Calculated properties

B1 sodium bromide by r2SCAN meta-GGA => unit-cell parameter a 5.948 Å, crystal density 3.248 g/cm³, mean NN distance 2.974 Å, mean bond length at the Br site for 6-fold coordination 2.974 Å; vs experiment: a = 5.94 Å (NaCl structure, x-ray diffraction), density 3.21 g/cm³ (NaCl type)
BaCaBeSb2 in Cmc21, at 2 GPa by N12 => average volume per atom 27.5 Å^3/atom
Nb-Ag compound NbAg$_{3}$ in #129 by DFT (PBEsol) => E$_{f}$ 0.15 eV atom⁻¹
rubidium sodium magnesium phosphide (RbNaMg$_{2}$P$_{2}$) in #99 by r2SCAN meta-GGA => crystal density 2.413 g/cm³, mean NN distance 2.840 Å, unit-cell parameter a 4.366 Å, lattice parameter c 7.906 Å, average distance from the P site to its 4 nearest neighbors 2.609 Å
sodium germyl (NaGeH$_{3}$) in #160 by PET-OMAD-S (machine-learned potential) => E$_{f}$ -0.02 eV atom⁻¹
CrB4 in Immm, +1.6% uniaxial strain along [100] by DFT (PBEsol) => average volume per atom 7.4 Å^3/atom; vs experiment: unstrained CrB4 (Immm): volume 7.48 Å³/atom (293 K, diffraction)
Pd-Pt-Au compound Pd$_{2}$PtAu in #123 by N12 => near-Fermi-level density of states (DOS, window half-width ≈ 0.2 eV) 1.568 states/eV per atom, average electron speed at the Fermi level 2.502 10⁵ m/s
strontium palladium fluoride (SrPdF$_{6}$) in #225 by PET-MAD-S 1.6 (machine-learned potential) => E$_{f}$ -2.52 eV atom⁻¹
Na$_{3}$AgBr$_{3}$I in #221 by PET-OMAD-S (machine-learned potential) => Poisson's ratio (Voigt–Reuss–Hill average) 0.296, longitudinal sound speed in the polycrystalline material 3.060 km s⁻¹, transverse wave speed c$_{T}$ in a polycrystalline solid 1.647 km s⁻¹, Debye characteristic temperature from elastic data 183.5 K
GaAl$_{3}$P$_{2}$Bi$_{2}$ in #160, -0.75% (0001) biaxial strain by DFT (PBEsol) (remark: without LO-TO splitting) => highest phonon wavenumber at q = 0 (without LO–TO splitting) 415 cm⁻¹
nickel monoaluminide (NiAl) in #59 by DFT-LDA => near-Fermi-level density of states (DOS, window half-width ≈ 0.2 eV) 0.596 states/eV per atom, average electron speed at the Fermi level 4.755 10⁵ m/s
strontium lead sulfide (Sr$_{4}$PbS$_{5}$) in #87 by MACE-MPA-0 (machine-learned potential) => elastic stiffness constant C$_{44}$ 23.32 GPa, Poisson's ratio (Voigt–Reuss–Hill average) 0.244, longitudinal sound speed in the polycrystalline material 4.549 km s⁻¹, transverse wave speed c$_{T}$ in a polycrystalline solid 2.647 km s⁻¹, Debye characteristic temperature from elastic data 289.1 K
In4GaPAs4 in Imm2, -0.8% uniaxial strain along [010] by DFT (PBEsol) => strain-induced change in total energy 0.424 meV per atom, σ$_{uniaxial}$ (tensile > 0) -0.632 GPa
BeMg$_{3}$S$_{3}$Se in #160 by MVS => electron effective mass 0.42 m_0
cadmium scandium sulfide (CdSc$_{2}$S$_{4}$) in #111 by PET-OMat-S (machine-learned potential) => E$_{f}$ -1.34 eV atom⁻¹
trititanium tetranitride (Ti$_{3}$N$_{4}$) in #166, same cell size and shape as Zr$_{3}$N$_{4}$ by PET-OMAD-S (machine-learned potential) (remark: without LO-TO splitting) => highest phonon wavenumber at q = 0 (without LO–TO splitting) 542 cm⁻¹
Ni-Cu-Al compound Ni$_{2}$CuAl$_{3}$ in #164, same cell size and shape as Pd$_{2}$CuAl$_{3}$ by r2SCAN meta-GGA => near-Fermi-level density of states (DOS, window half-width ≈ 0.2 eV) 0.282 states/eV per atom
HgGaAlS3Se in P1 by DFT (PBEsol) => average volume per atom 22.9 Å^3/atom
zirconium trialuminide (Al$_{3}$Zr) in #123 by rSCAN (remark: doubtful) => average electron speed at the Fermi level 4.559 10⁵ m/s
molybdenum tantalum selenide (MoTaSe$_{4}$) in #187 by BEEF-vdW => average volume per atom 23.2 Å^3/atom
GeSi3 in P2/m, -1% biaxial strain in the (010) plane by GFN1-xTB (tight binding) => lowest zone-center optical phonon frequency (negative if imaginary) 65.64 cm⁻¹
strontium chromium niobium oxide (Sr$_{2}$CrNbO$_{6}$) in #12, +2% [010] uniaxial strain by HSE06 hybrid DFT (remark: not the ground state) => maximum local spin moment 2.554 μ_B, strain-induced change in total energy 3.990 meV per atom, σ$_{uniaxial}$ (tensile > 0) 5.250 GPa
Zr-In compound Zr$_{4}$In$_{3}$ in #191 by r2SCAN meta-GGA => incompressibility 105 GPa
sodium barium arsenide (NaBaAs) in #216 by PET-OMat-S+D3(BJ) (machine-learned potential) => average volume per atom 34.1 Å^3/atom
potassium scandium fluoride (KSc$_{2}$F$_{7}$) in #65 by HSE06 hybrid DFT => theoretical smallest direct gap 8.367 eV
Pd-Cu compound PdCu in #166 by PET-OMAD-S (machine-learned potential) => Voigt–Reuss–Hill shear modulus 62.89 GPa, VRH Young's modulus 168.2 GPa, Γ-point frequency of the computational cell's topmost phonon branch 247.3 cm⁻¹, energy per atom referenced to the CsCl-type structure 19.13 meV per atom, Poisson's ratio (Voigt–Reuss–Hill average) 0.337, longitudinal sound speed in the polycrystalline material 4.876 km s⁻¹
Nb-Pt compound Nb$_{2}$Pt in #140, -1.6% (001) biaxial strain by PET-MAD-S 1.6 (machine-learned potential) => lowest zone-center optical phonon frequency (negative if imaginary) 95.30 cm⁻¹
MgHgZn$_{3}$S$_{3}$Te$_{2}$ in #8 by DFT (PBEsol) => average volume per atom 24.3 Å^3/atom
Li2ThPbSe4 in P2/m by r2SCAN meta-GGA => average volume per atom 25.6 Å^3/atom
NiGe in P213, on the lattice of NiSi by r2SCAN meta-GGA => mean NN distance 2.339 Å, average distance from the Ge site to its 7 nearest neighbors 2.392 Å
InGaNAs in #31 by PET-OMat-S (machine-learned potential) => Voigt–Reuss–Hill shear modulus 45.42 GPa, VRH Young's modulus 115.2 GPa, Poisson's ratio (Voigt–Reuss–Hill average) 0.268, calculated Vickers hardness (empirical relation) 6.859 GPa, longitudinal sound speed in the polycrystalline material 4.952 km s⁻¹, transverse wave speed c$_{T}$ in a polycrystalline solid 2.789 km s⁻¹
beryllium mercury magnesium telluride (BeHgMg$_{2}$Te$_{4}$) in #160 by MN15-L => electron effective mass 0.14 m_0